Computed values

rhombohedral K₃B₆O₁₀Br (R3m, rhombohedral) / r²SCAN+rVV10 / bulk modulus: 59 GPa
cubic Cu₇Ge (Fm-3m, cubic) / DFT (r2SCAN) / bulk modulus: 154 GPa
VGe2 (P6222) / DFT (r2SCAN) / bulk modulus: 145 GPa
Hf2MoIn (P4/mmm) / DFT (r2SCAN) / bulk modulus: 132 GPa
orthorhombic lithium calcium phosphate (Cmcm, orthorhombic) / DFT (r2SCAN) / bulk modulus: 91 GPa
hexagonal ScMoSi (P-62m, hexagonal) / DFT (r2SCAN) / bulk modulus: 147 GPa
Ti4Sn (P21/m) / DFT (r2SCAN) / bulk modulus: 111 GPa
farringtonite-type Co3(PO4)2 (P21/c) / r²SCAN+U+rVV10 / bulk modulus: 89 GPa [experiment: bulk modulus = 75 GPa (farringtonite-type monoclinic, 300 K, high-pressure powder XRD)]
Co2WAl (Fm-3m) / DFT (r2SCAN) / bulk modulus: 234 GPa
tetragonal manganese(II) oxide (I-4m2, tetragonal) / r²SCAN+rVV10 / bulk modulus: 123 GPa [experiment: MnO (Fm-3m): bulk modulus = 146.7 GPa (300 K, isothermal)]
monoclinic GePN₃ (P2₁, monoclinic) / DFT (r2SCAN) / bulk modulus: 121 GPa
Mg3O2(OH)2 (P-3m1) / r²SCAN+rVV10 / bulk modulus: 90 GPa
orthorhombic Y₃Pd₄As₄ (Immm, orthorhombic) / DFT (r2SCAN) / bulk modulus: 116 GPa
monoclinic Ni₂GaAs (P2₁/c, monoclinic) / DFT (r2SCAN) / bulk modulus: 140 GPa
W5Mn4Ru (P4/mmm) / DFT (r2SCAN) / bulk modulus: 212 GPa
trigonal Pt₂In₃ (P-3m1, trigonal) / DFT (r2SCAN) / bulk modulus: 128 GPa